Computed values

Ni3BiN in No. 139 | r²SCAN+rVV10 | cell volume per atom 14.4 Å³/atom
TmCuZnAs2 in P3m1 | DFT (r2SCAN) | cell volume per atom 19.0 Å³/atom
YNbO3 in Pnma | DFT (r2SCAN) | cell volume per atom 12.8 Å³/atom
Cr2SnGe in No. 51 | DFT (r2SCAN) | cell volume per atom 20.4 Å³/atom
V8WGe in No. 38 | DFT (r2SCAN) | cell volume per atom 13.7 Å³/atom
orthorhombic SmCrO3 | DFT (r2SCAN) | cell volume per atom 11.3 Å³/atom; vs measured: SmCrO3 (Pm-3m): volume = 11.50 Å³/atom (diffraction)
Ba2GaO3 in No. 2 | DFT (r2SCAN) | cell volume per atom 20.5 Å³/atom
KFeO2 in C2/c | r²SCAN+U | cell volume per atom 17.7 Å³/atom; vs measured: KFeO2 (Pbca): volume = 15.55 Å³/atom (diffraction)
Li2TlBi in No. 194 | r²SCAN+rVV10 | cell volume per atom 22.5 Å³/atom
BiGaO2 in No. 33 | r²SCAN+rVV10 | cell volume per atom 16.0 Å³/atom
Sr2InAlO5 in P21/c | DFT (r2SCAN) | cell volume per atom 14.0 Å³/atom
NiVO2 in R-3m | r²SCAN+U | cell volume per atom 9.7 Å³/atom
ZnGe2MoO8 in No. 3 | DFT (r2SCAN) | cell volume per atom 10.0 Å³/atom
Co2Ga in No. 139 | DFT (r2SCAN) | cell volume per atom 11.7 Å³/atom
Zn3SnO5 in No. 57 | r²SCAN+rVV10 | cell volume per atom 11.9 Å³/atom
Cu2Sc2O5 in No. 141 | r²SCAN+U | cell volume per atom 11.8 Å³/atom; vs measured: Cu2Sc2O5 (Pna21): volume = 11.26 Å³/atom (diffraction)
AgAl3O5 in P21/c | DFT (r2SCAN) | cell volume per atom 10.0 Å³/atom
AlB2-type ZrB2 | DFT (r2SCAN) | cell volume per atom 10.3 Å³/atom; vs measured: volume = 10.18 Å³/atom (diffraction)
CrNb15O13 in P4/mmm | DFT (r2SCAN) | cell volume per atom 12.8 Å³/atom
Ga3Al5O12 in No. 2 | r²SCANh | cell volume per atom 8.8 Å³/atom
CaNiPd2 in No. 123 | DFT (PBEsol) | cell volume per atom 15.6 Å³/atom
ScAl2N3 in No. 44 | DFT (r2SCAN) | cell volume per atom 10.9 Å³/atom
Ni2Zr(CN2)N2 in No. 14 | r²SCAN+rVV10 | cell volume per atom 11.4 Å³/atom
K2Sb2Te3 in No. 166 | rev-vdW-DF2 | cell volume per atom 41.2 Å³/atom
Hf6GaSb in Pm-3 | DFT (r2SCAN) | cell volume per atom 20.8 Å³/atom
La4As3 in I-43d | r²SCAN+rVV10 | cell volume per atom 27.6 Å³/atom
LiSiPS in Pca21 | DFT (r2SCAN) | cell volume per atom 19.4 Å³/atom
LaAl3 in No. 63 | DFT (r2SCAN) | cell volume per atom 22.6 Å³/atom
Zr3O7 in No. 12 | r²SCAN+rVV10 | cell volume per atom 11.9 Å³/atom
Cu4ZnO3 in Pmmm | DFT (r2SCAN) | cell volume per atom 11.2 Å³/atom
V4SiAs4 in No. 59 | r²SCAN+rVV10 | cell volume per atom 14.7 Å³/atom
ZnMoN2 in P63/mmc | DFT (r2SCAN) | cell volume per atom 9.8 Å³/atom